Formula	Space group	Case	Theory	Result	expt.
HfP2O6F2	P-3m1	-	SevenNet-l3i5+D3(BJ) (machine-learned potential)	G_VRH 28.47 GPa; Young's modulus (Voigt–Reuss–Hill average) 67.81 GPa; stiffness matrix element C11 158.7 GPa; stiffness matrix element C12 53.75 GPa; stiffness matrix element C13 14.39 GPa; stiffness matrix element C33 17.70 GPa	-
HgZn4S3Se2	R3m	-	DFT (PBEsol)	calculated Eg 0.21 eV	-
CaMg3Se4	Cm	3 GPa	HSEsol	calculated Eg 2.76 eV	-
Rb2CdF2Cl2	I4/mmm	1.5 GPa	DFT (PBEsol)	lowest optical-branch frequency at the BZ center (negative for an imaginary mode) 54.22 cm^-1; mean clamped-ion dielectric constant 2.754; long-wavelength index of refraction (isotropic average) 1.660; linear birefringence (e-ray index minus o-ray index) 0.059	-
Mg2Si	P-62m	-	DFT (PBEsol)	heat of formation -0.12 eV/atom	Mg2Si (Fm-3m): formation enthalpy = -67 kJ/mol, or -0.23 eV/atom
BaNiZnBr6	P312	-	DFT (PBEsol)	stiffness matrix element C44 14.86 GPa; largest local spin magnetic moment μ_spin 1.374 μB; VRH Poisson's ratio 0.342; vL (polycrystal) 3.200 km s⁻¹; S-wave velocity of the polycrystalline material 1.567 km s⁻¹; Debye temperature from elastic constants 169.8 K	-
TiW3	Cmcm	-	LAK	average DOS within approximately ±0.2 eV of the Fermi level 0.830 states/eV per atom	-
TiVWSi6	Fmm2	-	DFT (PBEsol)	lowest optical-branch frequency at the BZ center (negative for an imaginary mode) 132.3 cm^-1; electron-phonon mass enhancement parameter λ 0.278; electronic mean free path at T = 300 K 9.195 nm	-
Nb2MoAl	P42/mmc	-	DFT (PBEsol)	calculated Eg 0.00 eV	-
Li2MgCdBiSb	Pmm2	-	DFT (PBEsol)	G_VRH 22.77 GPa; Young's modulus (Voigt–Reuss–Hill average) 56.91 GPa; VRH Poisson's ratio 0.250; vL (polycrystal) 3.576 km s⁻¹; S-wave velocity of the polycrystalline material 2.065 km s⁻¹	-
ScCdNi4	F-43m	-	r2SCAN meta-GGA	heat of formation -0.35 eV/atom	-
ZrTi2S5Se	Cm	-	rVV10	heat of formation -1.45 eV/atom	-